Simulation summary

| compound | symmetry | method | volume [Å³/atom] | lab value |
|---|---|---|---|---|
| CuNi6O12 | C2/m | r2SCAN meta-GGA | 10.0 | - |
| InVO3 | P63mc | r2SCAN+U | 11.9 | - |
| GaVO4 | Cmcm | r2SCAN meta-GGA | 11.4 | - |
| ordered In0.25Ga0.75S | P2_1/m | r2SCAN+rVV10 | 22.6 | - |
| fluorite-type NbH2 | - | r2SCAN meta-GGA | 7.8 | volume 7.92 Å³/atom (diffraction) |
| NaSr3CBr3 | I4_132 | r2SCAN meta-GGA | 28.0 | - |
| Na4Ni2Si19 | P4_232 | HSE06 hybrid DFT | 17.8 | - |
| CsNb6S8 | P-6 | DFT (PBEsol) | 18.1 | - |
| Ni3GaTe2 | P6_3/mmc | r2SCAN+rVV10 | 18.1 | - |
| NbNiIr | Pnma | r2SCAN meta-GGA | 14.3 | - |
| Fe2Pd | P4/nmm | r2SCAN meta-GGA | 13.0 | - |
| Mg2CdTe3 | P4_2/mmc | r2SCAN meta-GGA | 42.6 | - |